We ran DFT-PBEsol on 2H delafossite copper gallium oxide and found that its lattice parameter along the a axis is 2.974 Å, its c-axis lattice parameter is 11.43 Å, its ρ<sub>calc</sub> is 6.270 g/cm3, its mean nearest-neighbour (NN) spacing is 1.882 Å, its shortest O–neighbor distance in the first coordination shell is 1.845 Å and its distance from oxygen to the furthest atom in its first coordination sphere is 1.993 Å. When CuGaO2 (R-3m) is measured, the density is 6.034 g/cm³ (X-ray).

We ran DFT-r2SCAN on NiAuSn2 [P21/m] and found that its formation enthalpy is -0.07 eV atom⁻¹.

When N (nitrogen) [#20] (at 2 GPa) is calculated with rev-vdW-DF2, the onset of the high-absorption region (α ≥ 10/μm) is 7.442 eV, the R(589 nm) is 4.520 %, the n at 589 nm is 1.540, the Im(ñ) at 589 nm is 0.000, the n at 193 nm is 1.794 and the Im(ñ) at 193 nm is 0.000. Measurements on N2 (solid) at ambient pressure find a refractive index of 1.22 (at 488 nm, 60 K).

When MnCu<sub>5</sub>Al [#123] is calculated with DFT-PBEsol (remark: not the ground state), the computed electronic band gap is 0.00 eV.

When TlScF<sub>6</sub> [#148] is calculated with TASK (remark: doubtful), the m<sub>e</sub>* is 1.41 m_e.

We ran DFT (LDA) on Rb2Al2BiAsH2 [Pm] (-1.6% uniaxial strain along [010]) and found that its computed E<sub>g</sub>^dir is 1.107 eV.

When indium monotelluride-II (+2% uniaxial strain along [110]) is calculated with DFT-HSE06, the computed electronic band gap is 0.00 eV. Experiment gives unstrained InTe (I4/mcm) a band gap of 0.22 eV (polycrystal, optical absorption).

We ran rVV10 on C16H4F6P2O2 [P-1] and found that its B<sub>0</sub> is 16 GPa.